Within HSE06, AlNi5Pt6 (space group #12) is found to have a near-Fermi-level density of states (DOS, window half-width ≈ 0.4 eV) of 0.269 states/eV per atom, a spin polarization around the Fermi energy of -27.46 % and a maximum atom-resolved spin moment of 1.370 μ_B. Au4Cr (space group #87) was studied in LDA, where its near-Fermi-level density of states (DOS, window half-width ≈ 0.4 eV) equals 0.668 states/eV per atom, its spin polarization around the Fermi energy equals 50.11 % and its maximum atom-resolved spin moment equals 3.399 μ_B. As measured, it has an ordered moment of 3.2 μB (Au4X structure, for Cr, literature magnetic measurement). Within HSE06, MoW5Ta2N8 (space group #1) is found to have a near-Fermi-level density of states (DOS, window half-width ≈ 0.4 eV) of 0.369 states/eV per atom. Within HSE06, In2CrS4 (space group #74) is found to have a near-Fermi-level density of states (DOS, window half-width ≈ 0.4 eV) of 0.195 states/eV per atom, a spin polarization around the Fermi energy of 9.63 % and a maximum atom-resolved spin moment of 3.228 μ_B. Within HSE06, Cd2Zn4Ru (space group #139) is found to have a near-Fermi-level density of states (DOS, window half-width ≈ 0.4 eV) of 0.308 states/eV per atom and a formation energy referenced to the Fm-3m phases of RuZn6 and RuCd6 of 58.92 meV/atom. Within vdW-DF2, Ga9TiSc2 (space group #123) is found to have a near-Fermi-level density of states (DOS, window half-width ≈ 0.4 eV) of 0.418 states/eV per atom. A cadmium dopant on a calcium site (site 3 of 3) in 5H-AlCaSi (on 1 of 15 sublattice sites) was studied in HSE06, where its near-Fermi-level density of states (DOS, window half-width ≈ 0.4 eV) equals 0.246 states/eV per atom. Within r²SCAN+SOC, a lutetium dopant on a scandium site (14-fold site) in ZnPd2PtSc4 (space group #166) (on 1 of 16 sublattice sites) is found to have a near-Fermi-level density of states (DOS, window half-width ≈ 0.4 eV) of 0.644 states/eV per atom. A neutral germanium vacancy (6-fold site) in NbTiGe (space group #189) (27-atom simulation cell) was studied in SOGGA, where its near-Fermi-level density of states (DOS, window half-width ≈ 0.4 eV) equals 0.603 states/eV per atom. Within mBEEF, a tin dopant on an aluminum site in AlIr7 (space group #225) (on 1 of 4 sublattice sites) is found to have a near-Fermi-level density of states (DOS, window half-width ≈ 0.4 eV) of 0.808 states/eV per atom. Within N12, BiPd3Hf3Sb2 (space group #189) is found to have a near-Fermi-level density of states (DOS, window half-width ≈ 0.4 eV) of 0.611 states/eV per atom. Within HSE12, a nitrogen dopant on a sulfur site (site 2 of 3) in PdTa2S6 (space group #12) (on 1 of 18 sublattice sites) is found to have a near-Fermi-level density of states (DOS, window half-width ≈ 0.4 eV) of 0.093 states/eV per atom. Neutral carbon on the cobalt site in Co2RhMgC (space group #123) (30-atom simulation cell) was studied in r2SCAN (remark: doubtful: the cell isn't fully relaxed), where its near-Fermi-level density of states (DOS, window half-width ≈ 0.4 eV) equals 0.513 states/eV per atom, its spin polarization around the Fermi energy equals -25.66 %, its total spin magnetic moment of the cell equals 10.72 μ_B and its maximum atom-resolved spin moment equals 1.500 μ_B. An iron dopant on a rhodium site in Cu2Rh (space group #164) (on 1 of 9 sublattice sites) was studied in LDA, where its near-Fermi-level density of states (DOS, window half-width ≈ 0.4 eV) equals 0.756 states/eV per atom and its maximum atom-resolved spin moment equals 2.586 μ_B. Within HSE06, Pd4Zr3HfGe4 (space group #8) is found to have a near-Fermi-level density of states (DOS, window half-width ≈ 0.4 eV) of 0.211 states/eV per atom. Within vdW-DF2, MnFe3Ni3 (space group R3m) is found to have a near-Fermi-level density of states (DOS, window half-width ≈ 0.4 eV) of 1.495 states/eV per atom, a spin polarization around the Fermi energy of -16.01 % and a maximum atom-resolved spin moment of 1.712 μ_B. A cobalt dopant on an iridium site in Ir3V (space group #221) (on 1 of 24 sublattice sites) was studied in HSE06, where its near-Fermi-level density of states (DOS, window half-width ≈ 0.4 eV) equals 0.355 states/eV per atom. Within r²SCAN+rVV10, Mg4Co (space group I4/m) is found to have a near-Fermi-level density of states (DOS, window half-width ≈ 0.4 eV) of 0.424 states/eV per atom. Within HSE06, a neutral antimony vacancy in Ga2Au2Sb (space group #194) (30-atom simulation cell) is found to have a near-Fermi-level density of states (DOS, window half-width ≈ 0.4 eV) of 0.309 states/eV per atom. Within rev-vdW-DF2, Sn2In2Cu (space group #15) is found to have a near-Fermi-level density of states (DOS, window half-width ≈ 0.4 eV) of 0.424 states/eV per atom. An iodine dopant on a tellurium site (site 1 of 4) in Zr2HfSe2Te4 (space group #1) (on 1 of 16 sublattice sites) was studied in MGGAC, where its near-Fermi-level density of states (DOS, window half-width ≈ 0.4 eV) equals 0.268 states/eV per atom. A neutral aluminum vacancy in Al2Pt7CaBa2 (space group #166) (48-atom simulation cell) was studied in r2SCAN, where its near-Fermi-level density of states (DOS, window half-width ≈ 0.4 eV) equals 0.377 states/eV per atom. A carbon dopant on a nitrogen site (site 2 of 2) in Ti4N3 (space group #139) (dopant: C, 6.67%) was studied in PBEsol, where its near-Fermi-level density of states (DOS, window half-width ≈ 0.4 eV) equals 0.534 states/eV per atom. A neutral Ga-on-La antisite in La2Pd4GaAs3 (space group P-4m2) (30-atom cell) was studied in PBEsol, where its near-Fermi-level density of states (DOS, window half-width ≈ 0.4 eV) equals 0.499 states/eV per atom.